| compound | symmetry | case | functional | remark | result | experiment |
|---|---|---|---|---|---|---|
| ScNbO4 (scandium niobate) | No. 65 | +1.6% uniaxial strain along [100], other dimensions held | PBEsol | - | mean NN distance 2.005 Å; d_min(O–first shell) 1.970 Å; d_max from O to its first coordination shell 2.140 Å | - |
| V3B2 | No. 127 | -0.8% biaxial strain in the (001) plane | vdW-DF3-opt2 | - | computed E_gap 0.0 eV | unstrained V3B2 (P4/mbm): band gap 0 eV (metallic, no gap) |
| OsRuRh8 | P2/m | -3% biaxial strain in the (100) plane | r²SCAN | - | lattice constant a 4.736 Å; unit-cell edge length b 2.605 Å; lattice parameter c 10.77 Å; theoretical density 14.07 g/cc; mean NN distance 2.604 Å; d_min(Os–first shell) 2.605 Å | - |
| wurtzite indium(III) arsenide | No. 186 | +3% uniaxial strain along [0001], other dimensions held | optB88-vdW | - | elastic strain energy 7.604 meV/atom; tension-positive uniaxial stress 2.727 GPa | - |
| GaAlAs2 | No. 12 | on the lattice of GaAlP2 | B3LYP | - | computed E_gap 1.1 eV | - |
| TlRhSe2 | No. 166 | on the lattice of KRhSe2 | PBEsol | - | DOS within ~0.2 eV of E_F 0.451 states/eV per atom; Fermi velocity averaged over the Fermi surface 3.700 10⁵ m/s; G_H 21.06 GPa; Hill Young's modulus E_H 56.13 GPa; elastic stiffness constant C11 111.3 GPa; elastic stiffness constant C12 41.15 GPa | - |
| VMo3B4 | No. 36 | Cmc21 order with 40% unlike pairs | r²SCAN | - | formation energy from the elements -0.6 eV per atom | - |
| Ta3MoW2C3 | No. 156 | - | PBEsol | - | formation energy from the elements -0.4 eV per atom | - |
| TiCoAl2 | No. 123 | - | PBEsol | without LO-TO splitting | highest-frequency Γ mode without LO–TO splitting 362 cm⁻¹ | - |
| LaPt4CuGa2 | No. 166 | - | r²SCAN | - | computed E_gap 0.0 eV | - |
| MnAg3 | No. 123 | +3.6% shear strain between [110] and [001] | PBEsol+DMFT | - | largest screened d-shell local moment in the paramagnetic phase 3.852 Bohr magnetons; max. d-shell μ_inst 3.910 Bohr magnetons | - |
| ramsdellite TiO2 | Pnma | -2.4% uniaxial strain along [001] | PBEsol | - | computed E_gap 2.5 eV | unstrained TiO2 (I41/amd): band gap 3.4 eV |
| cinnabar mercuric telluride | - | -2.4% uniaxial strain along [0001] | HSE06 | - | mean strain normal to the load axis 0.737 % | - |
| LiVTe2 | P63/mmc | - | PBEsol | - | Θ_D (elastic) 285.2 K | - |
| B2 CoFe | Pm-3m | - | PBEsol+SOC | - | DOS within ~0.2 eV of E_F 0.814 states/eV per atom; maximum site-projected spin moment 2.730 Bohr magnetons; max. abs. orbital moment on a single atom 0.067 Bohr magnetons | ordered moment 3 μB (CuZn type, for Fe, ordered state) |
| UGeSe | No. 139 | +1.5% uniaxial strain along [001], other dimensions held | HSE06 | - | net magnetic moment μ 0.7 Bohr magnetons per atom | - |